Calculated properties

Calculations on rhenium silver chloride (ReAg$_{2}$Cl$_{6}$) in R$\bar{3}$ (biaxial ε$_{∥}$ = -0.8%, (0001) plane) with rev-vdW-DF2 yield a V/N of 22.5 Å3/atom. Experimentally, unstrained ReAg2Cl6 (R-3) has a volume of 23.19 Å³/atom (293 K, diffraction).

With GGA-PBE, we obtain for zinc gallium aluminum oxide (Zn$_{2}$GaAl$_{3}$O$_{8}$) in R$\bar{3}$m (remark: doubtful: it includes the strain energy of another functional's geometry) a formation enthalpy of -2.37 eV atom⁻¹.

With GGA-PBEsol, we obtain for TlGaTeSe in Amm2 a density of 7.256 g/cm³, a mean nearest-neighbour distance of 2.694 Å, a unit-cell edge length a of 6.577 Å, a lattice parameter b of 11.52 Å and a c of 11.62 Å.

Calculations on strontium zirconium tin oxide (Sr$_{2}$ZrSnO$_{6}$) in Pmm2 with rigid-ion Morse (force field) (remark: doubtful) yield a V/N of 14.0 Å3/atom.

With revTPSS, we obtain for ordered CdS$_{0.5}$Se$_{0.5}$ in P4/mmm a formation enthalpy of -0.50 eV atom⁻¹.

Calculations on PbSnPSb in R3m with r2SCAN+D3(BJ) (remark: doubtful: it includes the strain energy of another functional's geometry) yield a formation enthalpy of 0.08 eV atom⁻¹.

With GGA-PBEsol, we obtain for B2 MnPd in Pm-3m (-1% uniaxial strain along [001]) (remark: doubtful) a near-Fermi-level density of states (DOS, window half-width ≈ 0.4 eV) of 0.587 states/eV per atom.

Calculations on scandium gallium telluride (ScGaTe$_{3}$) in P3m1 (using the ScInTe$_{3}$ cell parameters) with r2SCAN+D3(BJ) yield a theoretical direct gap E$_{g}$,dir of 0.477 eV.

With PET-OMat-S (machine-learned potential), we obtain for Ba$_{2}$Ni$_{2}$OS$_{2}$F$_{2}$ in I4/mmm a bulk modulus of 70 GPa.

With MACE-MPA-0 (machine-learned potential), we obtain for hafnium vanadium hydride (HfV$_{2}$H$_{4}$) in I4$_{1}$/a (biaxial ε$_{∥}$ = -2%, (100) plane) a V/N of 8.1 Å3/atom.

With GGA-PBE, we obtain for B2NAs in Cm a V/N of 10.9 Å3/atom.

With r2SCAN+rVV10, we obtain for 2H-tungsten(IV) telluride in P6$_{3}$/mmc a density of 9.458 g/cm³, a mean nearest-neighbour distance of 2.723 Å, a unit-cell edge length a of 3.539 Å, a c of 14.21 Å and an average Te-site bond length (3 nearest neighbors) of 2.723 Å. Measurements on WTe2 (Pmn21) find a density of 9.43 g/cm³.

Calculations on Lu$_{2}$AsPO$_{8}$ in I$\bar{4}$m2 with PBE0@PBE yield a theoretical direct gap E$_{g}$,dir of 7.103 eV.

Calculations on 1T-HfSe2 in P-3m1 with r2SCAN+SOC yield a theoretical band gap of 0.40 eV. In the lab, it shows a band gap of 1.22 eV (CdI2-type layered hexagonal, single crystal, 300 K, optical absorption).

Calculations on In3AlGaP5 in Cm with MACE-MPA-0 (machine-learned potential) yield a V/N of 24.2 Å3/atom.

Calculations on the Ni-Ag-In compound Ni$_{3}$AgIn$_{6}$ in P3m1 (biaxial ε$_{∥}$ = -3.6%, (11$\bar{2}$0) plane) with LAK yield a near-Fermi-level density of states (DOS, window half-width ≈ 0.2 eV) of 0.247 states/eV per atom.

Calculations on ordered Ta$_{0.75}$Nb$_{0.25}$C in Pmm2 (uniaxial [001] strain of +1.5%, laterally clamped) with DFT-LDA yield a near-Fermi-level density of states (DOS, window half-width ≈ 0.2 eV) of 0.808 states/eV per atom, an E$_{strain}$ of 4.263 meV per atom and a uniaxial stress (+ tensile, − compressive) of 7.992 GPa.

With r2SCAN+D3(BJ), we obtain for NbMo3S7Se in Pm a V/N of 18.5 Å3/atom.

With GGA-PBE, we obtain for ordered Al$_{0.25}$In$_{0.75}$P in P$\bar{4}$3m a formation enthalpy of -0.32 eV atom⁻¹.

Calculations on the Fe-Hg-Pb compound Fe$_{4}$HgPb in P$\bar{6}$m2 with GGA-PBEsol yield a density of 11.82 g/cm³, a mean nearest-neighbour distance of 2.558 Å, a unit-cell edge length a of 4.407 Å, a c of 5.273 Å and a Fe-site bond distance averaged over the first neighbor shell of 2.724 Å.

With GFN1-xTB (tight binding), we obtain for TiSnPt2S8 in C2/m (+1.2% biaxial strain in the (001) plane) (remark: doubtful: it relaxed to a cell whose proportions differ from the given one's by over 8%) an effective mass of electrons of 1.00 m0.

Calculations on NbReS2Se2 in P-6m2 (+2% uniaxial strain along [1-100], other dimensions held) with r2SCAN+D3(BJ) yield a near-Fermi-level density of states (DOS, window half-width ≈ 0.2 eV) of 0.661 states/eV per atom, an E$_{strain}$ of 3.487 meV per atom and a uniaxial stress (+ tensile, − compressive) of 2.903 GPa.

Calculations on GeTi$_{2}$SnO$_{6}$ in Fm$\bar{3}$m with GGA-PBEsol yield a hole effective mass (harmonic mean over directions) of 0.381 m0.

With r2SCAN+D3(BJ), we obtain for SnPt$_{2}$S$_{3}$Se$_{3}$ in P3m1 a unit-cell edge length a of 3.664 Å, a c of 16.46 Å, a density of 7.303 g/cm³, a mean nearest-neighbour distance of 2.510 Å, a shortest Sn–X distance (X in the first shell) of 2.666 Å and a distance from tin to the furthest atom in its first coordination sphere of 2.670 Å.